Calculated properties

3R-MoSSe, 2D form, 2-layer stack by LDA => calculated band gap 0.89 eV; vs measured: MoSSe (P3m1): optical gap = 1.68 eV (film, 1 layer, photoluminescence)
ZnTlAlO4 (space group R3m, rhombohedral) by HSE06@PBE => calculated band gap 2.36 eV
rutile HfO2 by r²SCAN => calculated band gap 4.53 eV; vs measured: HfO2 (monoclinic, P21/c): band gap = 6.0 eV (approximate)
ordered ThSi0.5Ge0.5 (space group Pmc21, orthorhombic), (010) surface plane, d_slab = 17.6 Å by r2SCAN+rVV10 => calculated band gap 0.00 eV